We ran Stillinger-Weber (force field) on monoclinic Cd4 S2 Se1 Te1 in Pm, monoclinic and found that its compression modulus is 54 GPa. When the (11-20) facet of rhombohedral Ba2 O1 S1 in R-3m, rhombohedral (6.2 Å thick) is calculated with GGA-PBEsol, the surface energy γ is 0.68 J m⁻². When Pb_{In} (next to 2 As, 1 P and 1 Sb) in monoclinic As2 In8 P3 Sb3 in Pm, monoclinic (6.25% Pb doping) is calculated with r²SCAN, the lattice parameter a is 7.651 Å, the unit-cell edge length b is 8.814 Å, the lattice constant c is 7.601 Å, the doped-site bond distance d_avg, averaged over the 4 nearest neighbours is 2.842 Å and the per-atom volume change ΔV/V0 is 1.238 %. When a (100) film of Cs2NF (about 7 Å thick (on the ordered crystal's own axes), with Na for the outermost Cs) is calculated with r²SCAN (remark: doubtful: the reference from which the result counts may be unsound), the vacuum work function is 1.31 eV. When trigonal N3 Ta2 V1 in P3, trigonal is calculated with GGA-PBE, the density of states within about 0.4 eV of the Fermi energy is 0.192 states/eV per atom. We ran AM05 on rhombohedral Hf6 N7 Nb1 in R-3m, rhombohedral (remark: doubtful: it includes the strain energy of another functional's geometry) and found that its E_f is -1.95 eV atom⁻¹. We ran HSE06@PBE on orthorhombic lithium orthosilicate in Cmcm, orthorhombic and found that its theoretical E_gap is 7.06 eV. Experiment gives Pb2 Se3 Sn1 (alloy, Fm-3m) a band gap of 0.1 eV (film, doped, 2 K, infrared Landau-level magneto-spectroscopy). We ran HSE on the (100) facet of orthorhombic Pb2 Se3 Sn1 in Immm, orthorhombic (10.7 Å thick) (remark: doubtful: the step to a band edge, which was taken from another method's bands, may not hold here) and found that its theoretical E_gap is 0.00 eV. We ran r²SCAN on neutral V_{H} in tetragonal Cl1 Cs1 H1 K1 in P4mm, tetragonal (supercell size: 32 atoms) and found that its mean outward relaxation of the nearest neighbours around the defect is 0.671 Å and its maximum host-atom displacement Δr_max is 0.671 Å. We ran DFT-LDA on the (11-20) facet of trigonal In1 Ni1 Sb1 Zn1 in P3m1, trigonal (8.5 Å thick) (remark: doubtful: it includes the strain energy of another functional's geometry) and found that its surface energy γ is 1.07 J m⁻². When the (001) facet of tetragonal bismuth oxide in P-42_1c, tetragonal (11.1 Å thick) is calculated with GGA-PBEsol, the VBM depth below vacuum is 6.57 eV. When a sheet of HfTe2 in P-3m1 (5 layers) is calculated with DFT-LDA, the vacuum work function is 5.03 eV. When monoclinic Ga1 In3 N4 in Pm, monoclinic is calculated with GGA-PBEsol, the cell volume per atom is 14.6 Å³ per atom. We ran GGA-PBEsol on orthorhombic B2 Mn1 V1 in Amm2, orthorhombic and found that its E_f is -0.69 eV atom⁻¹. Experiment gives Mg0.5Zn0.5O (alloy) a band gap of 4.5 eV (film, metastable solid solution). When the (110) surface of MgZnO2 in P4/mmm (6.4 Å film) is calculated with HSE06@PBE, the theoretical E_gap is 2.89 eV. When a neutral S vacancy (next to 3 Ta) in TaWS4 in P-6m2 (24-atom cell, from the pure elements) is calculated with PBE+D3(BJ), the defect formation energy is 3.15 eV. When the (010) facet of orthorhombic B2 C4 Li1 in Amm2, orthorhombic (3.9 Å thick) is calculated with RPBE, the density of states within about 0.2 eV of the Fermi energy is 0.490 states/eV per atom. We ran GGA-PBE on neutral Li_{i} in tetragonal Ge1 Hf1 O8 Ti1 Zr1 in I-4, tetragonal (supercell size: 24 atoms) and found that its theoretical largest energy gap near the Fermi level is 3.143 eV and its theoretical E_gap (HOMO-LUMO) is 0.000 eV. When orthorhombic Ge1 S3 Sc2 Te1 in Imm2, orthorhombic is calculated with DFT-LDA, the average distance from S to its 4 nearest neighbors is 2.633 Å. We ran PBE+D3(BJ) on Bi_{Te} in hexagonal Ga2 Se1 Te1 in P-6m2, hexagonal (1-in-8 replacement) (remark: doubtful) and found that its cell spin magnetic moment is 0.444 μ_B and its largest single-site spin moment (m_max) is 0.074 μ_B. When Cl substituting for Se in In2SeS2 in Cc (25% Cl) is calculated with HSE03 (remark: doubtful: the moment doesn't fit the electron count, so bands are partly filled on this k-mesh), the theoretical largest energy gap near the Fermi level is 1.577 eV, the theoretical E_gap (HOMO-LUMO) is 0.000 eV, the cell spin magnetic moment is 0.750 μ_B and the largest single-site spin moment (m_max) is 0.178 μ_B. When the (110) surface of InGaAlP3 in C2221 (15.9 Å film) is calculated with r²SCAN, the electron affinity χ is 4.29 eV. We ran PBE+D3(BJ) on Te_{Se} (site 3 of 4) in trigonal Ga1 In3 Se4 in P3m1, trigonal (1-in-16 replacement) and found that its lattice parameter a is 3.982 Å, its lattice constant c is 16.67 Å, its doped-site bond distance d_avg, averaged over the 3 nearest neighbours is 2.802 Å and its per-atom volume change ΔV/V0 is 1.429 %. When monoclinic Al2 B1 Ga3 In4 Sb10 in C2, monoclinic is calculated with r²SCAN, the average distance from Ga to its 4 nearest neighbors is 2.667 Å and the average distance from B to its 4 nearest neighbors is 2.374 Å.